VBaSbO$_{6}$ in P312; DFT (r2SCAN); volume: 14.9 Å³/atom
Ba$_{5}$B$_{3}$O$_{9}$F in Cm; DFT (PBEsol); volume: 17.0 Å³/atom; vs experiment: Ba5B3O9F (Pnma): volume 16.12 Å³/atom (293 K, diffraction)